Simulation summary

Within PET-MAD-S 1.6 (machine-learned potential), orthorhombic NbGa (space group Cmmm, orthorhombic) (remark: doubtful: it relaxed to a cell whose proportions differ from the given one's by over 8%) is found to have a bulk modulus of 122 GPa.
Within PBEsol, rhombohedral InCrO$_{2}$ (space group R$\bar{3}$m, rhombohedral) is found to have a volume of 12.6 Å³ per atom.
Within HSEsol, fluorite calcium fluoride is found to have a calculated band gap of 9.30 eV. In the lab, it shows a band gap of 12.0 eV (298 K).
rhombohedral ScAuSe$_{2}$ (space group R3m, rhombohedral) was studied in optB88-vdW, where its hole mass (harmonic mean over directions) equals 0.262 m_e.
Within r2SCAN+SOC, rhombohedral Ba$_{2}$LaTaO$_{6}$ (space group R$\bar{3}$, rhombohedral) (under biaxial strain of -2.4% in the (10$\bar{1}$0) plane) is found to have a calculated band gap of 4.08 eV.
IrNiSn4 (space group P4/mmm) was studied in HSE06, where its elastic constant C33 equals 175.9 GPa, its elastic constant C44 equals 35.75 GPa, its Poisson's ratio (Hill average) equals 0.351, its longitudinal speed of sound in a polycrystal equals 4.068 km/s, its transverse speed of sound in a polycrystal equals 1.950 km/s and its elastic Debye temperature equals 238.3 K.
Within PBEsol, tetragonal ScRhZn$_{2}$ (space group I4/mmm, tetragonal) (keeping the ScRhCu$_{2}$ lattice) is found to have a resistivity times mean free path, ρλ (in the basal plane) of 11.27 10⁻¹⁶ Ω m² and a resistivity times mean free path, ρλ (along c) of 17.08 10⁻¹⁶ Ω m².
Ti3MoSi2 (space group Fmm2) (+2% uniaxial strain along [010]) was studied in HSE06, where its volume equals 15.0 Å³ per atom.
Within GFN1-xTB (tight binding), tetragonal Ge$_{3}$Si$_{2}$C (space group I$\bar{4}$m2, tetragonal) (under biaxial strain of +1% in the (001) plane) is found to have a volume of 19.9 Å³ per atom.
orthorhombic Mo$_{5}$RuPtAl (space group Pmm2, orthorhombic) was studied in PET-OMat-S (machine-learned potential), where its shear modulus (Hill average) equals 90.99 GPa, its Young's modulus (Hill average) equals 241.6 GPa, its Poisson's ratio (Hill average) equals 0.328, its longitudinal speed of sound in a polycrystal equals 5.706 km/s, its transverse speed of sound in a polycrystal equals 2.890 km/s and its elastic Debye temperature equals 388.5 K.
rhombohedral Sc$_{2}$AsSe (space group R$\bar{3}$m, rhombohedral) was studied in PBEsol, where its formation energy equals -1.60 eV per atom.
ZrIr2Li (space group P4/mmm) was studied in r2SCAN, where its resistivity times mean free path, ρλ (along c) equals 20.14 10⁻¹⁶ Ω m².
ZrHgSe2 (space group R3m) was studied in PBEsol, where its bulk modulus equals 21 GPa.
Mg3BN3 (space group P4/mmm) (+1.6% biaxial strain in the (001) plane) was studied in r2SCAN, where its strain normal to the (001) plane equals -0.566 %.
Within r2SCAN, LiYS2 (space group P3m1) (remark: doubtful) is found to have a mean electron effective mass of 0.89 electron masses.
Heusler CrFe$_{2}$Ga (space group Fm$\bar{3}$m, cubic) was studied in PBEsol+DMFT, where its calculated band gap equals 0.00 eV.
Within PET-MAD-S 1.6+D3(BJ) (machine-learned potential), rhombohedral ordered AlTe$_{0.5}$Se$_{0.25}$S$_{0.25}$ (space group R3m, rhombohedral) (remark: without LO-TO splitting) is found to have a highest zone-center phonon frequency of 444 cm⁻¹.
rhombohedral PbMnF$_{6}$ (space group R$\bar{3}$m, rhombohedral) was studied in PBEsol (remark: without LO-TO splitting), where its highest zone-center phonon frequency equals 605 cm⁻¹.
AuPt2Zn (space group P4/mmm) was studied in PET-OMat-S (machine-learned potential), where its shear modulus (Hill average) equals 44.92 GPa, its Young's modulus (Hill average) equals 124.5 GPa, its elastic constant C11 equals 219.5 GPa, its elastic constant C12 equals 155.0 GPa, its elastic constant C13 equals 168.3 GPa and its elastic constant C33 equals 218.6 GPa.
trigonal barium disilicide (space group P$\bar{3}$m1, trigonal) (under biaxial strain of +1.5% in the (10$\bar{1}$0) plane) was studied in HSE06 (remark: without LO-TO splitting), where its highest zone-center phonon frequency equals 408 cm⁻¹. In experiments on BaSi2 (orthorhombic, Pnma), the highest zone-centre phonon is 486 cm⁻¹ (film, Raman microscopy).
Within PBEsol, cubic AgSn$_{2}$ (space group Fm$\bar{3}$m, cubic) (+1.6% biaxial strain in (111), no Poisson relaxation) is found to have an energy relative to the unstrained cell of 5.347 meV/atom and a mean in-plane stress, positive in tension of 2.011 GPa.
Within GW (G0W0 from HSE06), orthorhombic YTeBr (space group Pmmn, orthorhombic) is found to have a calculated smallest direct gap of 2.767 eV.
Within WC, Ca2SrI6 (space group P-62m) (remark: without LO-TO splitting) is found to have a highest zone-center phonon frequency of 147 cm⁻¹.
orthorhombic Y$_{2}$RuNiZn (space group Imm2, orthorhombic) was studied in r2SCAN (remark: without LO-TO splitting), where its highest zone-center phonon frequency equals 198 cm⁻¹.